Q: What does PBE give for AuCuSn8 (C222)?
A: The D(E) averaged from about 0.2 eV below to about 0.2 eV above E_F is 0.447 states/eV per atom.

Task: estimate the LDA result for BC8 Ge.
Answer: D(E) averaged from about 0.2 eV below to about 0.2 eV above E_F 0.187 states/eV per atom

Task: estimate the PBEsol result for ordered Hf₀.₂₅Zr₀.₇₅N (Cmmm) (+1.6% biaxial strain in the (010) plane).
Answer: D(E) averaged from about 0.2 eV below to about 0.2 eV above E_F 0.328 states/eV per atom, E_strain 11.92 meV/atom and mean in-plane stress σ_∥ (positive = tensile) 9.709 GPa

Q: What does LDA give for FeNiB₂ (Pmc2₁) (remark: doubtful)?
A: The D(E) averaged from about 0.2 eV below to about 0.2 eV above E_F is 0.210 states/eV per atom.

Task: estimate the PBE result for hexagonal NiS.
Answer: D(E) averaged from about 0.2 eV below to about 0.2 eV above E_F 0.661 states/eV per atom and average band velocity magnitude at E_F 3.472 10⁵ m/s

Q: What does PBE give for a 2D sheet of TiSnSe₄ (+0.75% biaxial strain in its plane)?
A: The D(E) averaged from about 0.2 eV below to about 0.2 eV above E_F is 0.205 states/eV per atom.

Task: estimate the MS2 result for beta-Sn (-2.4% uniaxial strain along [110]).
Answer: D(E) averaged from about 0.2 eV below to about 0.2 eV above E_F 0.489 states/eV per atom and average band velocity magnitude at E_F 12.55 10⁵ m/s

Q: What does WC give for PtCuAl (P3m1) (on the lattice of NiCuAl)?
A: The D(E) averaged from about 0.2 eV below to about 0.2 eV above E_F is 0.441 states/eV per atom and the average band velocity magnitude at E_F is 7.255 10⁵ m/s.

Task: estimate the rev-vdW-DF2 result for Ga₂Se₂Te (R3̄m) (on the lattice of Sb2Se2Te).
Answer: D(E) averaged from about 0.2 eV below to about 0.2 eV above E_F 0.507 states/eV per atom

Task: estimate the AM05 result for HfNbO₄ (P4̄m2).
Answer: D(E) averaged from about 0.2 eV below to about 0.2 eV above E_F 0.647 states/eV per atom

Task: estimate the PBEsol result for W3Ge2Si4 (Fmm2) (+2.4% uniaxial strain along [010], other dimensions held).
Answer: D(E) averaged from about 0.2 eV below to about 0.2 eV above E_F 0.126 states/eV per atom, E_strain 11.10 meV/atom and uniaxial tensile stress (negative in compression) 10.34 GPa

Task: estimate the PBEsol result for Fe₆PtNi (P4/mmm) (-0.75% biaxial strain in the (110) plane).
Answer: D(E) averaged from about 0.2 eV below to about 0.2 eV above E_F 1.007 states/eV per atom, spin polarization near the Fermi level -56.13 %, highest spin magnetic moment among all atomic sites 2.681 μ_B, E_strain 1.024 meV/atom and mean in-plane stress σ_∥ (positive = tensile) -1.660 GPa

Q: What does PBE give for FeCo₂NiB₄ (Pm) (at 4 GPa) (remark: doubtful)?
A: The D(E) averaged from about 0.2 eV below to about 0.2 eV above E_F is 0.290 states/eV per atom.

Task: estimate the PBEsol result for Zr2FeCu3 (R-3m) (on the lattice of Zr2FePt3).
Answer: D(E) averaged from about 0.2 eV below to about 0.2 eV above E_F 1.231 states/eV per atom, spin polarization near the Fermi level -23.25 % and highest spin magnetic moment among all atomic sites 2.196 μ_B

Task: estimate the LDA result for fcc Pt.
Answer: D(E) averaged from about 0.2 eV below to about 0.2 eV above E_F 1.746 states/eV per atom, average band velocity magnitude at E_F 4.454 10⁵ m/s, G_H 78.04 GPa, Hill-averaged Young's modulus 216.4 GPa, C11 390.9 GPa and C12 282.0 GPa
In the lab, it shows a shear modulus of 61 GPa (fcc, commercial purity), a Young's modulus of 173 GPa (fcc), a C11 of 346 GPa (single crystal) and a C12 of 245.8 GPa (single crystal, 300 K, inelastic X-ray scattering).

Q: What does optB88-vdW give for CsCl-type TiRu?
A: The D(E) averaged from about 0.2 eV below to about 0.2 eV above E_F is 0.282 states/eV per atom, the average band velocity magnitude at E_F is 6.422 10⁵ m/s, the G_H is 106.4 GPa, the Hill-averaged Young's modulus is 275.0 GPa, the C11 is 418.6 GPa and the C12 is 121.4 GPa.

Task: estimate the revPBE result for beta-PtZr.
Answer: D(E) averaged from about 0.2 eV below to about 0.2 eV above E_F 1.058 states/eV per atom and average band velocity magnitude at E_F 5.332 10⁵ m/s

Task: estimate the revPBE result for Ba₂TiPbO₆ (P4/mmm) (remark: doubtful).
Answer: D(E) averaged from about 0.2 eV below to about 0.2 eV above E_F 0.063 states/eV per atom

Q: What does PBEsol give for TiNbSi₄ (Amm2) (-3% uniaxial strain along [001])?
A: The D(E) averaged from about 0.2 eV below to about 0.2 eV above E_F is 0.405 states/eV per atom, the E_strain is 7.729 meV/atom and the uniaxial tensile stress (negative in compression) is -5.648 GPa.

Q: What does LDA give for Ga₂PBi (R3m) (-2% uniaxial strain along [0001])?
A: The D(E) averaged from about 0.2 eV below to about 0.2 eV above E_F is 0.110 states/eV per atom, the E_strain is 3.148 meV/atom and the uniaxial tensile stress (negative in compression) is -2.133 GPa.

Q: What does r2SCAN give for a sheet of TaSe2?
A: The D(E) averaged from about 0.2 eV below to about 0.2 eV above E_F is 0.768 states/eV per atom.

Q: What does PBE give for MnCuZnAl (P4mm) (at 8 GPa)?
A: The D(E) averaged from about 0.2 eV below to about 0.2 eV above E_F is 0.426 states/eV per atom, the average band velocity magnitude at E_F is 4.429 10⁵ m/s, the spin polarization near the Fermi level is -25.03 % and the highest spin magnetic moment among all atomic sites is 2.357 μ_B.

Q: What does r2SCAN give for TiMoSi2 (Pmm2)?
A: The D(E) averaged from about 0.2 eV below to about 0.2 eV above E_F is 0.426 states/eV per atom and the average band velocity magnitude at E_F is 5.633 10⁵ m/s.

Q: What does PBEsol give for GaBNSb (R3m) (at 9 GPa)?
A: The D(E) averaged from about 0.2 eV below to about 0.2 eV above E_F is 0.145 states/eV per atom.

Task: estimate the PBEsol result for L10 PdPt.
Answer: D(E) averaged from about 0.2 eV below to about 0.2 eV above E_F 1.812 states/eV per atom, average band velocity magnitude at E_F 3.426 10⁵ m/s, G_H 70.85 GPa, Hill-averaged Young's modulus 194.2 GPa, C11 370.7 GPa and C12 166.4 GPa

Task: estimate the PBEsol result for MoN (P6₃/mmc) (-2.4% biaxial strain in the (0001) plane).
Answer: D(E) averaged from about 0.2 eV below to about 0.2 eV above E_F 0.357 states/eV per atom, E_strain 28.18 meV/atom and mean in-plane stress σ_∥ (positive = tensile) -19.98 GPa

Q: What does PBE give for TaNbAsP (Imm2) (-1.2% biaxial strain in the (010) plane)?
A: The D(E) averaged from about 0.2 eV below to about 0.2 eV above E_F is 0.143 states/eV per atom, the E_strain is 3.956 meV/atom and the mean in-plane stress σ_∥ (positive = tensile) is -3.291 GPa.

Q: What does rSCAN give for Au₂PdIn (P4/mmm) (-1% biaxial strain in the (001) plane)?
A: The D(E) averaged from about 0.2 eV below to about 0.2 eV above E_F is 0.388 states/eV per atom and the average band velocity magnitude at E_F is 7.758 10⁵ m/s.

Q: What does WC give for Mn3Fe3GaGe (P4mm) (+2.25% biaxial strain in the (001) plane)?
A: The D(E) averaged from about 0.2 eV below to about 0.2 eV above E_F is 0.826 states/eV per atom, the spin polarization near the Fermi level is 18.57 % and the highest spin magnetic moment among all atomic sites is 2.163 μ_B.

Q: What does r²SCAN+D3(BJ) give for ordered GaP₀.₅Sb₀.₅ (R3m) (on the lattice of In2PSb)?
A: The D(E) averaged from about 0.2 eV below to about 0.2 eV above E_F is 0.060 states/eV per atom.

Task: estimate the PBE result for WSn₂S₆ (P3̄m1).
Answer: D(E) averaged from about 0.2 eV below to about 0.2 eV above E_F 0.180 states/eV per atom

Q: What does PBE give for TaVSe2 (R-3m) (on the lattice of TaVS2)?
A: The D(E) averaged from about 0.2 eV below to about 0.2 eV above E_F is 1.020 states/eV per atom and the average band velocity magnitude at E_F is 3.590 10⁵ m/s.